Calculated properties

Formula & Space group & System & measured & Theory & Remark & Result \\
\hline
zirconium(IV) selenide & - & two-dimensional crystal & - & HSE06 & - & electron affinity χ 4.94 eV \\
2H-tungsten(IV) sulfide & P6₃/mmc & - & - & rev-vdW-DF2 & - & lowest ω_opt(Γ) (< 0 if imaginary) 26.72 cm⁻¹ \\
Al₂SbCl & P-6m2 & - & - & rev-vdW-DF2 & - & density of states N(E) averaged over approximately EF ± 0.2 eV 0.267 states/eV per atom \\
Zr₃Ti₃Hg₂ & R32 & +2% biaxial strain in the (10-10) plane, other dimensions held & - & LDA & - & average nearest-neighbor distance 2.745 Å; shortest Zr–neighbor distance in the first coordination shell 2.661 Å; distance from zirconium to the furthest atom in its first coordination sphere 3.352 Å \\
rock-salt silver monochloride & - & at 1 GPa & AgCl (Fm-3m) at ambient pressure: volume 21.33 Å³/atom (diffraction) & GGA-PBEsol & - & volume per atom 19.9 A^3/atom \\
Pd2CuIn & P-6m2 & at 4 GPa & - & GGA-PBE & - & density of states N(E) averaged over approximately EF ± 0.2 eV 0.520 states/eV per atom \\
Gd₃Au₆Ga₂ & Im-3m & - & - & PBE+U & - & a-axis lattice constant 9.884 Å \\
Al₂B₄N₅P & P3m1 & - & - & LDA & - & mh* (harmonic average over directions) 0.203 m_0 \\
RhNiCu & I4mm & +2% biaxial strain in the (001) plane & - & rSCAN & - & magnetic moment per atom 0.53 μB per atom \\
caesium peroxide & Immm & on the lattice of RbO & - & GGA-PBE & - & lowest ω_opt(Γ) (< 0 if imaginary) 80.60 cm⁻¹ \\
Ga₂TeSe & P6₃mc & -3% biaxial strain in the (0001) plane & - & PBE+D3(BJ) & - & strain energy per atom 16.05 meV atom⁻¹; mean in-plane stress σ∥ (positive = tensile) -3.224 GPa \\
fcc elemental tin & - & - & Sn (I41/amd): volume 27.05 Å³/atom (diffraction) & MACE-MPA-0 (machine-learned potential) & - & volume per atom 27.5 A^3/atom \\
InGaAlP₃ & P3m1 & - & - & GW (G0W0@PBE) & - & calculated VBM–CBM gap 1.89 eV \\
γ-lithium orthophosphate & - & - & volume 9.93 Å³/atom (diffraction) & LDA & - & volume per atom 9.5 A^3/atom \\
Ba₂SnTiO₆ & P4mm & - & - & LDA & - & effective mass of electrons 0.50 m_0 \\
MgCd₃Zn₃Se₇ & R3m & +3% biaxial strain in the (0001) plane & - & PET-OMat-S (machine-learned potential) & - & volume per atom 27.8 A^3/atom \\
Mg₂TeS & P4/mmm & - & - & SevenNet-l3i5 (machine-learned potential) & - & arithmetic mean of the Voigt and Reuss shear moduli 31.03 GPa; Young's modulus E in the Hill approximation 78.41 GPa; elastic constant C11 98.87 GPa; elastic constant C12 34.09 GPa; elastic constant C13 32.43 GPa; elastic constant C33 101.3 GPa \\
Pb₂ZrRuO₆ & R3m & - & - & MACE-MPA-0 (machine-learned potential) & without LO-TO splitting & highest Γ-point phonon frequency 738 cm⁻¹ \\
hübnerite (manganese tungsten oxide) & - & spins alternating (100) planes & - & GGA-PBEsol & - & calculated VBM–CBM gap 1.03 eV \\
SiGe & Amm2 & +1.2% biaxial strain in the (100) plane & - & GFN1-xTB (tight binding) & - & lowest ω_opt(Γ) (< 0 if imaginary) 62.47 cm⁻¹ \\
CsNaCl₂ & R-3m & +3% biaxial strain in the (0001) plane & - & GGA-PBE & - & lowest ω_opt(Γ) (< 0 if imaginary) 67.26 cm⁻¹; mean high-frequency relative permittivity 2.468 \\
Li₂La₂Ti₃O₁₀ & I4/mmm & at 12 GPa & - & GGA-PBEsol & - & (V − V0)/V0 -9.264 % \\
Pt3Au2CuSn6 & P-3m1 & - & - & RPBE & - & density of states N(E) averaged over approximately EF ± 0.4 eV 0.430 states/eV per atom \\
Li3As & P63/mmc & - & - & HSE06@PBE & - & calculated smallest valence-to-conduction band gap at the same k-point 2.565 eV \\
In₂AlGaSSe₃ & P3m1 & +1.6% uniaxial strain along [1-100], other dimensions held & - & PBE+D3(BJ) & - & effective mass of electrons 0.13 m_0 \\
SrCaRu₂O₆ & Imm2 & +0.75% uniaxial strain along [100] & - & GGA-PBEsol & - & density of states N(E) averaged over approximately EF ± 0.2 eV 0.540 states/eV per atom; spin polarization near the Fermi level -22.53 %; highest spin magnetic moment among all atomic sites 0.955 μB; strain energy per atom 0.361 meV atom⁻¹; uniaxial stress (tension positive) 1.403 GPa \\
HfPtS₄ & P2/m & +3% uniaxial strain along [100] & - & PBE+D3(BJ) & - & volume per atom 20.2 A^3/atom \\
HfVN₂ & P-6m2 & - & - & PET-OMat-S (machine-learned potential) & - & arithmetic mean of the Voigt and Reuss shear moduli 198.5 GPa; Young's modulus E in the Hill approximation 483.9 GPa; elastic constant C11 551.5 GPa; elastic constant C12 122.4 GPa; elastic constant C13 136.2 GPa; elastic constant C33 705.4 GPa \\
Pb₂SnSe₃ & P-3m1 & - & - & GGA-PBE & - & volume per atom 29.2 A^3/atom \\
Mg₃CdZn₂O₆ & P3m1 & - & - & MACE-MPA-0 (machine-learned potential) & - & bulk modulus K 111 GPa \\
Sr2ZrSnO6 & I4/m & -0.8% biaxial strain in the (100) plane & - & MACE-MPA-0 (machine-learned potential) & - & volume per atom 13.9 A^3/atom \\
zinc monoxide & F-43m & - & band gap 3.27 eV (zinc blende) & HSE06+SOC & - & calculated VBM–CBM gap 2.30 eV \\